Calculated properties

Experimentally, Pd2B (Pnnm) has a volume of 12.47 Å³/atom (diffraction). Within PET-MAD-S 1.6 (machine-learned potential), Pd2B [Pnnm] is found to have a cell volume per atom of 13 Å3/atom.
Within optPBE-vdW, Pd₂AuCu₃ [P4/mmm] is found to have a cell volume per atom of 14 Å3/atom.
Within LDA+SOC, LiIn₂AsTe₂ [I4̄m2] is found to have a cell volume per atom of 30 Å3/atom.
In experiments on NbAs2 (C2/m), the volume is 18.01 Å³/atom (295 K, diffraction). Within PET-OMat-S (machine-learned potential), NbAs₂ [P6₄22] is found to have a cell volume per atom of 17 Å3/atom.
GaB₂NP₂ [P3m1] was studied in DFT (PBEsol), where its cell volume per atom equals 12 Å3/atom.
Experimentally, Cu3PSe4 (Pmn21) has a volume of 20.39 Å³/atom (diffraction). Cu3PSe4 [P-43m] was studied in DFT-LDA, where its cell volume per atom equals 20 Å3/atom.
KLi2F3 [Immm] was studied in r2SCAN meta-GGA, where its cell volume per atom equals 11 Å3/atom.
Within r2SCAN meta-GGA, CaHf2Pt3 [P4/mmm] is found to have a cell volume per atom of 20 Å3/atom.
Within DFT-LDA, KBaSeI [P4/mmm] is found to have a cell volume per atom of 36 Å3/atom.
TiWB₂ [Amm2] was studied in SevenNet-l3i5 (machine-learned potential), where its cell volume per atom equals 10 Å3/atom.
FeCoNi₂ [P4/mmm] was studied in r2SCAN meta-GGA, where its cell volume per atom equals 11 Å3/atom.
Experimentally, Au2Ga (Cmc21) has a volume of 16.81 Å³/atom (diffraction). Au₂Ga [P6₃/mmc] was studied in DFT (PBEsol), where its cell volume per atom equals 19 Å3/atom.